{"compound": "NaYAs2O7", "space_group": "C2", "method": "WC", "CBM effective mass [m₀]": 0.52}
{"compound": "GeZr2S3Se3", "space_group": "P3m1", "system": "+1.5% biaxial strain in the (10-10) plane", "method": "r2SCAN+rVV10", "lowest zone-center optical phonon frequency (negative if imaginary) [cm-1]": 19.60}
{"compound": "HgSeSn", "space_group": "Cmme, No. 67", "system": "+2% (001) biaxial strain, out-of-plane dimension fixed", "method": "r2SCAN+rVV10", "lowest zone-center optical phonon frequency (negative if imaginary) [cm-1]": -66.57}
{"compound": "AgBr4Cu2K", "space_group": "I222, No. 23", "method": "DFT-PBEsol", "volume [Å³ per atom]": 27.1}
{"compound": "Pb3WO6", "space_group": "C2/m", "method": "MACE-MPA-0 (machine-learned potential)", "Hill shear modulus [GPa]": 27.17, "E_VRH [GPa]": 72.57, "largest normal-mode wavenumber at the simulation cell's Brillouin-zone center [cm-1]": 737.4, "Poisson's ratio ν_H in the Hill approximation": 0.336, "longitudinal wave velocity of the polycrystalline aggregate [km/s]": 3.463, "transverse sound velocity v_t of the polycrystalline aggregate [km/s]": 1.723}
{"compound": "NaS", "space_group": "R3m", "system": "on the lattice of NaSe", "method": "hybrid DFT (HSE06)", "theoretical direct gap E_g,dir [eV]": 2.183}
{"compound": "Ti5Ir", "space_group": "P4/mmm", "method": "DFT (LDA)", "remark": "doubtful: it includes the strain energy of another functional's geometry", "enthalpy of formation [eV atom⁻¹]": -0.29}
{"compound": "h-BN", "system": "+1% axial strain in the [11-20] direction", "observed": "BN (hexagonal (layered), P63/mmc): smallest direct gap = 6.42 eV (film, 300 K, photocurrent excitation spectroscopy)", "method": "LDA (VWN)", "theoretical direct gap E_g,dir [eV]": 4.359}
{"compound": "PdTa", "space_group": "P4/nmm, No. 129", "system": "biaxial ε_∥ = -3%, (001) plane", "method": "EAM (force field)", "remark": "doubtful: it relaxed to a cell whose proportions differ from the given one's by over 8%", "volume [Å³ per atom]": 16.9}
{"compound": "HfPtSe8SnTi", "space_group": "P2/m, No. 10", "method": "r2SCAN+D3(BJ)", "calculated density [g/cc]": 6.808, "mean nearest-neighbour distance [Å]": 2.582, "unit-cell edge length a [Å]": 6.400, "unit cell dimension b [Å]": 3.714, "unit-cell edge length c [Å]": 12.03, "β angle of the conventional unit cell [°]": 90.63}
{"compound": "CuPRu", "space_group": "F-43m, No. 216", "system": "using the RuPdP cell parameters", "method": "DFT-PBEsol", "remark": "without LO-TO splitting", "top zone-centre optical mode [cm-1]": 322}
{"compound": "SrCa2Zn2P4", "space_group": "C2/m", "method": "DFT-PBEsol", "enthalpy of formation [eV atom⁻¹]": -0.87}
{"compound": "Hg2SeTe3Zn2", "space_group": "P3m1, No. 156", "system": "biaxial ε_∥ = -0.8%, (10-10) plane", "method": "Stillinger-Weber (force field)", "lowest zone-center optical phonon frequency (negative if imaginary) [cm-1]": 31.19}
{"compound": "CaCd3O4", "space_group": "Pm-3m, No. 221", "method": "vdW-DF", "enthalpy of formation [eV atom⁻¹]": -1.80}
{"compound": "Sc2Sb", "space_group": "P4/nmm", "observed": "volume = 23.09 Å³/atom (293 K, diffraction)", "method": "r2SCAN+D3(BJ)+SOC", "volume [Å³ per atom]": 22.7}
{"compound": "AlNbO4", "space_group": "P2/c, No. 13", "method": "DFT-PBEsol", "theoretical E_g [eV]": 3.23}
{"compound": "LiNbO6Sc2", "space_group": "R3, No. 146", "method": "r2SCAN+D3(BJ)-ATM", "theoretical direct gap E_g,dir [eV]": 4.362}
{"compound": "SrTiPt2Al", "space_group": "I-4m2", "method": "MACE-MPA-0 (machine-learned potential)", "enthalpy of formation [eV atom⁻¹]": -0.90}
{"compound": "Al4CuIr2", "space_group": "R-3m, No. 166", "system": "sheared by +2.25% between the [1-100] and [11-20] axes", "method": "DFT (r2SCAN)", "remark": "without LO-TO splitting", "top zone-centre optical mode [cm-1]": 373}
{"compound": "AuSiSn2Sr", "space_group": "I4mm, No. 107", "method": "HSE12s", "theoretical E_g [eV]": 0.00}
{"compound": "BeCd3Se2Te2", "space_group": "Cmm2, No. 35", "method": "DFT (LDA)", "volume [Å³ per atom]": 26.9}
{"compound": "MgSe2Zn", "space_group": "R3m, No. 160", "system": "biaxial ε_∥ = -3.6%, (0001) plane", "method": "PBEsol+U", "ΔE vs. the undeformed cell [meV per atom]": 21.29, "average in-plane stress (tensile positive) [GPa]": -4.064}
{"compound": "Rb2SF4Br2", "space_group": "I4/mmm", "method": "SevenNet-l3i5 (machine-learned potential)", "volume [Å³ per atom]": 26.5}
{"compound": "As3B2Ga2Sb", "space_group": "R3m, No. 160", "method": "HSEsol", "theoretical direct gap E_g,dir [eV]": 0.774, "hole conductivity effective mass (directional harmonic mean) [m₀]": 0.183}
{"compound": "B2NP", "space_group": "Pmn21, No. 31", "method": "PET-OMAD-S (machine-learned potential)", "volume [Å³ per atom]": 8.5}
{"compound": "Y4ZnSi3", "space_group": "P4/mmm", "method": "hybrid DFT (HSE06)", "electronic density of states near the Fermi level (within about 0.2 eV) [states/eV per atom]": 0.614}
{"compound": "CInNbV", "space_group": "P-3m1, No. 164", "method": "MS-PBEl", "remark": "doubtful: it includes the strain energy of another functional's geometry", "enthalpy of formation [eV atom⁻¹]": -0.42}
{"compound": "TaNbMoP3", "space_group": "R3", "method": "DFT-PBEsol", "compression modulus [GPa]": 216}
{"compound": "AgInMn2Te4", "space_group": "I-42m, No. 121", "system": "biaxial ε_∥ = -0.75%, (001) plane", "method": "MS0", "volume [Å³ per atom]": 31.9}
{"compound": "Hg4MgS3Te2", "space_group": "R3m, No. 160", "method": "MACE-MPA-0 (machine-learned potential)", "compression modulus [GPa]": 40}
{"compound": "Ruddlesden-Popper Ba2O4Zr", "space_group": "I4/mmm, No. 139", "system": "biaxial ε_∥ = -1.5%, (001) plane", "method": "DFT (r2SCAN)", "strain perpendicular to the (001) plane [%]": 1.094}
{"compound": "AgAu4In", "space_group": "C2/m, No. 12", "method": "DFT-PBEsol", "longitudinal wave velocity of the polycrystalline aggregate [km/s]": 3.258, "transverse sound velocity v_t of the polycrystalline aggregate [km/s]": 1.110, "Debye temperature from elastic constants [K]": 144.7}